First-principles data

When Ga3Zr2 (131) (space group Fdd2, No. 43) is calculated with GGA-PBEsol, the surface energy σ is 1.90 J/m^2.
We ran r²SCAN+rVV10 on CuPdZr (space group I4mm, No. 107) and found that its formation energy per atom is -0.50 eV/atom.
We ran r²SCAN on Ta2LiN3 (space group Immm, No. 71) and found that its crystallographic density Dx is 11.42 g/cm³, its E_hull (compound itself excluded from the hull) is 45 meV atom⁻¹, its cohesive energy Ec is 6.61 eV/atom and its DOS at the Fermi level is 0.26 per eV per atom.
When the Sb_Pt defect in PtPbBr6 (space group C2/c, No. 15) is calculated with the study of a defect (r²SCAN+rVV10, against HSE06's band edges), the mid-gap defect formation energy in the most favourable chemical-potential limit is 0.50 eV.
As measured, Bi2Mg2Ca (P-3m1) has a bulk modulus of 37 GPa (synchrotron XRD in a diamond anvil cell). We ran r²SCAN on Bi2Mg2Ca (space group P-3m1, No. 164) and found that its K0 is 39 GPa.
We ran r²SCAN on W2Ti3O12 (001) (space group Pbcn, No. 60) and found that its surface energy σ is 0.52 J/m^2.
We ran r²SCAN on Fe13Si2 (space group P-1, No. 2) and found that its minimum swap energy ΔE_swap over pairs of unlike atoms is -0.21 eV.
We ran HSE06 on pyrite-type platinum diphosphide (space group Pa-3, No. 205) and found that its calculated direct gap Eg^dir is 2.15 eV.
We ran r²SCAN on Ni3Nb2Si (11-20) (space group P63/mmc, No. 194) and found that its electron work function is 4.54 eV.
When the Na_Cd defect in CdCu2GeTeS3 (space group Cm, No. 8) is calculated with a hydrogen-like model (on r²SCAN's band mass) (remark: a hydrogen-like estimate), the acceptor CTL w.r.t. VBM is 0.05 eV and the min(ET − EV, EC − ET) for the deepest defect level is 0.05 eV.
We ran r²SCANh on As2Te2S (space group P21/c, No. 14) and found that its magnetic moment is 0.00 μB per atom.
When ScTi4N6 (space group C2/m) is calculated with r²SCAN, the G is 165 GPa and the Young's modulus of elasticity is 398 GPa.